DFT results

With DFT-LDA, we obtain for Ru2Ni (#129) (+2% (100) biaxial strain) an electronic DOS in a window of about ±0.2 eV centered on the Fermi energy of 1.330 states/eV per atom.
As measured, CeVO3 (Pm-3m) has a = 3.9 Å (diffraction). As measured, CeVO3 (perovskite, Pnma) has a density of 6.69 g/cm³ (from unit-cell volume). Calculations on CeVO3 (#221) with DFT (PBEsol) yield a density of 7.170 g/cm^3, a nearest-neighbor distance averaged over all atoms of 2.064 Å, a cell length a of 3.811 Å and an average Ce-site bond length (12 nearest neighbors) of 2.695 Å.
With DFT (PBEsol), we obtain for a 2D sheet of Hf2Ti2S4TeSe3 (uniaxially strained by -0.75% along a shortest lattice vector) (remark: doubtful) a vacuum work function of 5.36 eV.
With MACE-MPA-0 (machine-learned potential), we obtain for Sr2TiNbO6 (#123) a K_0 of 173 GPa.
With MACE-MPA-0 (machine-learned potential), we obtain for CuAu-ordered GaAlAs2 (#115) (+3% [100] uniaxial strain, lateral dimensions fixed) an elastic strain energy of 8.073 meV per atom and a uniaxial tensile stress (negative in compression) of 3.524 GPa.
Calculations on ZnHfP2 (#160) with DFT (PBEsol) yield an electron effective mass m* of 0.82 m0.
In experiments on MnCo2Ge (Fm-3m), the net moment is 1.25 μB/atom (at 5 K, by SQUID magnetometry, on a polycrystal). With DFT (PBEsol), we obtain for Heusler MnCo2Ge a net magnetic moment μ of 1.25 μ_B/atom.
With DFT (r2SCAN), we obtain for MnFeCo4Ni2 (#156) (+2% (0001) biaxial strain) an electronic DOS in a window of about ±0.2 eV centered on the Fermi energy of 0.625 states/eV per atom, a spin polarization near the Fermi level of -52.74 % and a highest spin magnetic moment among all atomic sites of 3.150 μB.
With DFT (PBE), we obtain for PbCdS2 (#156) a cell length a of 4.253 Å, a length of lattice vector c of 7.840 Å, a density of 5.188 g/cm^3 and a nearest-neighbor distance averaged over all atoms of 2.640 Å.
Calculations on Co9PtNi2 (#123) (+4.5% (001) biaxial strain) with DFT (PBEsol) yield a net magnetic moment μ of 1.38 μ_B/atom.
Experiment gives Si3N4 (amorphous) an electron mass of 0.5 m_e (film, approximate value). Calculations on alpha-Si3N4 (#159) ((10-10) plane strained biaxially by +2.4%, remaining dimensions unchanged) with GFN1-xTB (tight binding) yield an electron effective mass m* of 0.94 m0.
Calculations on Cd3Hg3SeTe5 (#8) with Stillinger-Weber (force field) yield a volume per atom of 32.9 Å³/atom.
Calculations on HfCrFe2 (#123) with DFT (PBEsol) yield a volume per atom of 12.7 Å³/atom.
Calculations on GaAlP2 (#156) with DFT (PBEsol) yield a total (electronic + ionic) dielectric constant of 11.6.
Calculations on Na2CuNiF6 (P4mm) with DFT (r2SCAN) yield a net magnetic moment μ of 0.00 μ_B/atom.
Calculations on HfO2 (Pbca) (+2.4% biaxial strain in the (001) plane) with DFT (PBE) yield an average in-plane stress (σ_xx + σ_yy)/2 (tensile > 0) of 9.731 GPa.
Calculations on WMo3Te8 (Pmm2) with LAK (remark: doubtful: it includes the strain energy of another functional's geometry) yield an enthalpy of formation of -0.15 eV per atom.
Experiment gives Nb (Im-3m) a volume of 18.07 Å³/atom (diffraction). With MACE-MPA-0 (machine-learned potential), we obtain for Nb (Fm-3m) a volume per atom of 18.8 Å³/atom.
With r2SCAN+rVV10, we obtain for HfSnS4 (#164) a volume per atom of 22.6 Å³/atom.
With MACE-MPA-0 (machine-learned potential), we obtain for Zr4C3N (#166) (-0.8% (10-10) biaxial strain) an elastic strain energy of 3.089 meV per atom and an average in-plane stress (σ_xx + σ_yy)/2 (tensile > 0) of -4.840 GPa.
Calculations on a 2D sheet of Sb2Te3 (ε_biax = +3% in plane) with HSE03 yield an E_vac − E_CBM of 4.66 eV.
Calculations on CrReS4 (#10) with DFT (PBEsol) yield an average Cr-site bond length (6 nearest neighbors) of 2.262 Å.
Calculations on Ba2NbSnO6 (P4/mmm) (at 5 GPa) with DFT (PBE) yield an electronic DOS in a window of about ±0.2 eV centered on the Fermi energy of 0.292 states/eV per atom.
Calculations on WMo2ReS8 (#8) with PBE+D3(BJ) yield a volume per atom of 17.2 Å³/atom.